Calculated properties

At the PBEsol level, NbN in Fm3̄m shows an atomic volume of 10.7 Å³ per atom. In experiments on it, the volume is 10.47 Å³/atom (diffraction).
According to PBEsol, SnTiN₂ in R3̄m has an atomic volume of 12.0 Å³ per atom.